First-principles data

HSE06@PBE gives the (110) surface of zinc-blende GaP (space group F-43m) (9.6 Å film) a calculated bandgap of 1.58 eV. Experiment gives bulk GaP (F-43m) a band gap of 2.26 eV (300 K).
PBEsol gives the (001) orthorhombic ZrPtSi surface (space group #62) (11.3 Å slab) a calculated bandgap of 0.00 eV.
PBE gives the (110) zinc-blende BSb surface (9.3 Å slab) a calculated bandgap of 0.15 eV.
optB86b-vdW predicts that orthorhombic VB2 (space group #65) has a calculated bandgap of 0.00 eV. As measured, VB2 (P6/mmm) has a band gap of 0 eV (a metal, no gap).
vdW-DF-C09 predicts that tetragonal Ba2Mg4Pb3Sb (space group #115) has a calculated bandgap of 0.00 eV.
GW (G0W0 from PBE) predicts that tetragonal Li4SeS (space group #123) has a calculated bandgap of 4.47 eV.
PBE predicts that the (001) surface of CoPtSi2 (space group P21) (4.8 Å film) has a calculated bandgap of 0.00 eV.
LDA gives orthorhombic Mo2AsP (space group #31) a calculated bandgap of 0.00 eV.
HSE06 gives triclinic InSe (space group #2) a calculated bandgap of 1.21 eV. As measured, InSe (phase not stated) has a band gap of 1.2 eV (approximate).
PW91 predicts that the (110) CsCl-type ScAg surface (9.7 Å slab) has a calculated bandgap of 0.00 eV.
GLLB-SC gives the (11-20) wurtzite MgTe surface (6.8 Å slab) a calculated bandgap of 5.10 eV. In experiments on bulk MgTe (β, wurtzite, P63mc), the band gap is 3.49 eV (direct).
HSE06@PBE predicts that the (100) orthorhombic HfSnO4 surface (space group #65) (16.9 Å slab) has a calculated bandgap of 3.10 eV.
HSE06@PBE predicts that monoclinic In3Al2P2As3 (space group #8) has a calculated bandgap of 1.54 eV.
LAK predicts that monoclinic InGaSc3AlN6 (space group #8) has a calculated bandgap of 3.01 eV.
LDA predicts that a thin film exposing the (001) face of CoPt (film thickness ~9 Å, {311}-oriented with respect to the parent cubic axes) has a calculated bandgap of 0.00 eV.
HSE06@PBE gives gamma-GaSe a calculated bandgap of 1.37 eV. Measurements on it find a band gap of 2.0 eV.
HSE06@PBE predicts that the (010) surface of Al6P2As3Sb (space group Cm) (18.2 Å film) has a calculated bandgap of 1.98 eV.
PBE+D4 predicts that θ-Al2O3 has a calculated bandgap of 4.62 eV. Experimentally, it has a band gap of 7.4 eV (θ).
HSE06@PBE gives tetragonal SrCdSbF (space group #129) a calculated bandgap of 1.36 eV.
PBE gives a sheet of BiSb3SeS3Te2 a calculated bandgap of 1.06 eV.
LDA gives the (11-20) trigonal Hg3SeTe2 surface (space group #156) (9.0 Å slab) a calculated bandgap of 0.87 eV.
PBE0@PBE gives the (010) surface of In2AlPAs2 (space group Cm) (6.3 Å film) a calculated bandgap of 1.89 eV.
PBE0@PBE predicts that an atomically thin sheet of trigonal WSSe (space group #164) (number of layers: 1) has a calculated bandgap of 2.96 eV. Measurements on WSSe (P3m1) find an optical gap of 1.89 eV (film, 1 layer, 4 K, reflectance contrast and photoluminescence).
HSE06 gives the (010) orthorhombic InGa2PSb2 surface (space group #44) (6.4 Å slab) (remark: doubtful: the step to a band edge, which was taken from another method's bands, may not hold here) a calculated bandgap of 0.00 eV.